compound	symmetry	case	measured	method	volume per atom [A^3/atom]
tetragonal Ba3HgN2O	P4/mmm, tetragonal	-	-	PBEsol	22
trigonal Cd5ZnSe2Te4	P3m1, trigonal	-	-	PET-OMAD-S (machine-learned potential)	31
monoclinic HgBeZn2S2Se2	P2, monoclinic	-	-	HSE06	21
tetragonal Ag2ZnSnS4	I-42m, tetragonal	+1.5% biaxial strain parallel to (001)	-	optB86b-vdW	23
β-InSe	P63/mmc	-0.5% uniaxial strain along [11-20]	-	r2SCAN+D4	30
cubic Nb6GePt	Pm-3, cubic	-	-	PET-OMat-S (machine-learned potential)	17
trigonal BaMn2P2	P-3m1, trigonal	-	BaMn2P2 (I4/mmm): volume 21.29 Å³/atom (diffraction)	PET-OMat-S (machine-learned potential)	20
tetragonal LaNbO4	I41/a, tetragonal	-	LaNbO4 (C2/c): volume 13.85 Å³/atom (diffraction)	SevenNet-0 (machine-learned potential)	15
YAuOS	R-3m	-	-	PBEsol	17
tetragonal LiMg2GaS4	I-42m, tetragonal	-	-	AM05	22
trigonal TiPt2S2Se4	P3m1, trigonal	at 4 GPa	-	GFN1-xTB (tight binding)	17
orthorhombic HfNbMo	Imma, orthorhombic	-	-	r2SCAN+SOC	19
trigonal HfSiC2	P3m1, trigonal	+0.5% uniaxial strain parallel to [0001]	-	OFR2	13
tetragonal Zr4PdLi	P4/mmm, tetragonal	-	-	PET-OMat-S (machine-learned potential)	21
tetragonal IrPd2Zn	I4/mmm, tetragonal	-	-	r2SCAN	14
hexagonal MgZnO2	P-6m2, hexagonal	-	-	PBEsol+D3(BJ)	11
tetragonal ZrMoN	P4/nmm, tetragonal	at 4 GPa	-	HSE06	13
orthorhombic Ni2AuGa	Cmmm, orthorhombic	-	-	PBEsol	13
tetragonal ScYN2	P4/nmm, tetragonal	-	-	r2SCAN	13
PoSe2	C2/m	-	-	r2SCAN+D3(BJ)	29
orthorhombic LaSbS2F2	Pmn21, orthorhombic	-	-	HSE06+D3(BJ)	18
orthorhombic Ag2Bi2SeSF4	Amm2, orthorhombic	-	-	PBE0+SOC	21
ZrTiO4	C2	-3% biaxial strain in the (001) plane	-	MS-PBEl	13
orthorhombic K2NaLiTeSe	I212121, orthorhombic	-	-	LDA	28
monoclinic InGa2BSb3P	Cm, monoclinic	-	-	r2SCAN	25
lithium niobate-type ZnGeO3	-	+2% uniaxial strain parallel to [11-20]	-	rigid-ion Morse (force field)	10
Li3Au4Zn	P4/mmm	-	-	PET-MAD-S 1.6 (machine-learned potential)	15
orthorhombic Al2PAs	Pmc21, orthorhombic	at 2 GPa	-	PBEsol	21
Mg6ZnSe3Te4	R3m	-	-	HSE06	30
orthorhombic AlInGa2O4F4	Amm2, orthorhombic	-	-	PBEsol	12
cubic MgZnGa	F-43m, cubic	-	-	AM05	19
D022 NbAl3	I4/mmm, tetragonal	-	-	r2SCAN-L	16